We ran r2SCAN on the (10-10) face of rhombohedral BaCN<sub>2</sub> and found that its γ<sub>surf</sub> is 0.2 J/m2.
We ran r2SCAN+rVV10 on BiHg4S2Cl5 (P21) and found that its calculated bandgap is 2.8 eV. In experiments on it, the band gap is 2.52 eV (powder, diffuse reflectance).
When Gd2Mo3O12 (Pba2) is calculated with HSE06, the calculated minimum direct band gap is 5.11 eV and the calculated band-gap energy (incl. SOC) is 5.09 eV.
When the (011) face of SrPd<sub>2</sub>Al (Pnma) is calculated with r2SCAN, the γ<sub>surf</sub> is 0.9 J/m2.
When CrNiP (Pnma) is calculated with r2SCAN, the largest local moment is 2.83 Bohr magnetons, the J<sub>s</sub> is 0.99 T, the magnitude of the spin polarization at the Fermi level is 75 % and the lowest energy among non-FM spin configurations, referenced to FM is 69 meV per magnetic atom. When it is measured, the saturation moment per atom is 0.272 μB (polycrystal, 4.2 K, SQUID magnetometry).
We ran r2SCAN on the (121) face of Tm<sub>3</sub>Pd<sub>4</sub>Ge<sub>4</sub> (Immm) and found that its r2SCAN energy change on adsorption of H<sub>2</sub>S without dissociation is -0.76 eV.
When the (010) face of TlBrF (Pm) is calculated with r2SCAN+rVV10, the γ<sub>surf</sub> is 0.3 J/m2.
When Bi2MgO4 (C2/m) is calculated with HSE06, the calculated bandgap is 3.2 eV.